First-principles data

## hexagonal Pd2 Si1 in P63/mmc, no. 194, external pressure of 16 GPa
PET-OMAD-S (machine-learned potential) results
volume: 12.9 A^3/atom
experimental value: Pd2 Si1 (P-62m) at ambient pressure: volume 13.94 Å³/atom (diffraction)

## trigonal Ce1 Cu2 La1 Sn2 in P-3m1, no. 164, +3% equibiaxial strain in (11-20), other strain components zero
MACE-MPA-0 (machine-learned potential) results
strain energy per atom: 17.75 meV per atom
average in-plane stress (tensile positive): 3.638 GPa

## orthorhombic B5 P6 Sb1 in Amm2, no. 38, at the lattice parameters of AlB5P6
r²SCAN results
D(E) averaged from about 0.4 eV below to about 0.4 eV above EF: 0.258 states/eV per atom

## rhombohedral Sb2Se3
HSE06+D4 results
remark: doubtful: the step to a band edge, which was taken from another method's bands, may not hold here
calculated Eg: 0.00 eV
experimental value: Sb2Se3 (phase not stated): band gap 1.2 eV (direct, approximate value)

## rhombohedral Mg1 Se7 Zn6 in R3m, no. 160, biaxial ε∥ = +1.6%, (0001) plane
GGA-PBE results
perpendicular strain ε⊥ along the (0001) normal: -0.975 %

## rhombohedral C7 Si6 Sn1 in R3m, no. 160
r²SCAN results
remark: doubtful: it includes the strain energy of another functional's geometry
enthalpy of formation: -0.11 eV per atom

## rhombohedral C7 Mo2 Si5 in R3m, no. 160, external pressure of 4 GPa
GFN1-xTB (tight binding) results
D(E) averaged from about 0.4 eV below to about 0.4 eV above EF: 0.391 states/eV per atom

## B4N3As in Imm2
GFN1-xTB (tight binding) results
D(E) averaged from about 0.2 eV below to about 0.2 eV above EF: 0.133 states/eV per atom

## cubic Li8 O1 Se3 in Pm-3m, no. 221, at the lattice parameters of Li8S3O
HSE06@PBE results
calculated minimum vertical band gap: 3.446 eV

## L10 NiPt in P4/mmm
GGA-PBEsol results
remark: without LO-TO splitting
top zone-centre optical mode: 248 cm⁻¹

## monoclinic Cl10 Sc7 in C2/m, no. 12, -1.5% equibiaxial strain in (001), other strain components zero
GGA-PBEsol results
D(E) averaged from about 0.4 eV below to about 0.4 eV above EF: 0.552 states/eV per atom
strain energy per atom: 2.093 meV per atom
average in-plane stress (tensile positive): -0.973 GPa

## tetragonal F3 K1 Mn1 in P4/mmm, no. 123
GGA-PBEsol results
maximum spin magnetic moment on a single atom: 4.114 Bohr magnetons
experimental value: F3 K1 Mn1 (Pnma): ordered moment 4.8 μB (for Mn, 10 K, neutron powder diffraction)

## Sr2NbZrO6 in I4/m
optB88-vdW results
remark: doubtful: it includes the strain energy of another functional's geometry
enthalpy of formation: -3.56 eV per atom

## hexagonal Sm1 Y1 in P63/mmc, no. 194
GGA-PBEsol results
remark: not the ground state; without LO-TO splitting
top zone-centre optical mode: 117 cm⁻¹

## trigonal Ga1 N2 Sc1 in P3m1, no. 156
LDA results
average electron effective mass: 0.21 m0

## orthorhombic Dy1 Fe1 Ge1 in Pnma, no. 62
GGA-PBE results
lattice constant a: 6.992 Å
unit-cell parameter b: 4.253 Å
unit cell dimension c: 7.285 Å

## TaVMoO8 in Cm
HSE06 results
calculated Eg: 2.31 eV

## hexagonal As1 F1 Hg2 in P-6m2, no. 187, biaxial ε∥ = -0.75%, (0001) plane
GGA-PBE results
lattice constant a: 4.556 Å
unit cell dimension c: 5.416 Å
theoretical density: 8.443 g/cc
mean distance to the closest neighbouring atom: 2.631 Å
min. As–1NN distance: 2.631 Å
distance from arsenic to the furthest atom in its first coordination sphere: 2.708 Å

## Sn1 Te2 Zn1, nanosheet
LAK results
remark: doubtful
electron affinity (EA): 4.53 eV

## cubic LaAlO3 in Pm-3m, no. 221, biaxial ε∥ = -2%, (111) plane
PET-OMat-S (machine-learned potential) results
remark: without LO-TO splitting
top zone-centre optical mode: 699 cm⁻¹

## tetragonal Al1 Cu2 In1 S4 in I-4, no. 82, biaxial ε∥ = -1%, (001) plane
PET-OMat-S (machine-learned potential) results
strain energy per atom: 1.024 meV per atom
average in-plane stress (tensile positive): -0.809 GPa

## rhombohedral Co3 Ni1 Si8 in R-3m, no. 166, biaxial ε∥ = -2%, (0001) plane
GGA-PBEsol results
D(E) averaged from about 0.4 eV below to about 0.4 eV above EF: 0.256 states/eV per atom
strain energy per atom: 11.62 meV per atom
average in-plane stress (tensile positive): -7.488 GPa

## AgCu2In in F-43m, at 8 GPa
r²SCAN results
lattice constant a: 6.152 Å
theoretical density: 9.979 g/cc
mean distance to the closest neighbouring atom: 2.664 Å
min. Cu–1NN distance: 2.664 Å
distance from copper to the furthest atom in its first coordination sphere: 2.664 Å
relative volume change: -5.777 %

## Fe1 I2, nanosheet, in-plane strain: -2.4%, biaxial
HSE03 results
net magnetic moment μ: 1.33 Bohr magnetons per atom